Compound & Symmetry & Case & Method & Bulk modulus K [GPa] & experiment \\
\hline
FeGaO3 & R32 & - & DFT-PBEsol & 203 & FeGaO3 (R3c): bulk modulus 223 GPa (powder, synchrotron X-ray diffraction in a diamond anvil cell) \\
hexagonal RbLiS (rubidium lithium sulfide) & P6$_{3}$/mmc, No. 194 & - & DFT-PBEsol & 28 & - \\
orthorhombic NbOTe & Cmmm, No. 65 & - & PET-OMat-S (machine-learned potential) & 117 & - \\
rock-salt ZnO & Fm-3m & - & rigid-ion Morse (force field) & 191 & bulk modulus 202.5 GPa (powder, 300 K, high-pressure X-ray diffraction) \\
zinc blende cadmium telluride & F$\bar{4}$3m, No. 216 & - & MACE-MPA-0+D3(BJ) (machine-learned potential) & 38 & bulk modulus 44.5 GPa (zincblende) \\
cubic Ba$_{3}$PbS$_{4}$ (barium lead sulfide) & Pm$\bar{3}$m, No. 221 & - & DFT-PBEsol & 49 & - \\
tetragonal ZnTiCo$_{6}$C$_{2}$ (zinc titanium cobalt carbide) & P4/mmm, No. 123 & - & DFT-PBEsol & 257 & - \\
Na2CaZrO4 & P1 & - & MACE-MPA-0+D3(BJ) (machine-learned potential) & 90 & - \\
Pb6SnS7 & R-3 & - & DFT-PBE & 53 & - \\
La5AlO9 & R3 & - & MACE-MPA-0 (machine-learned potential) & 103 & - \\
t-tellurium & - & - & optB88-vdW & 25 & bulk modulus 23 GPa (measurement temperature between 1 and 300 K) \\
In4PAsSb2 & Cm & - & PET-OMAD-S (machine-learned potential) & 48 & - \\
Ti3Ir3GeSi2 & P-62m & - & MACE-MPA-0 (machine-learned potential) & 193 & - \\
monoclinic La$_{2}$ScAlO$_{6}$ (lanthanum scandium aluminum oxide) & P2$_{1}$/c, No. 14 & - & DFT-PBEsol & 176 & - \\
trigonal InAl$_{2}$P$_{3}$ (indium aluminum phosphide) & P3m1, No. 156 & - & PET-OMat-S (machine-learned potential) & 74 & - \\
cubic Ti$_{4}$C$_{3}$N & Pm$\bar{3}$m, No. 221 & on the lattice of Hf4C3N & DFT-PBE & 95 & - \\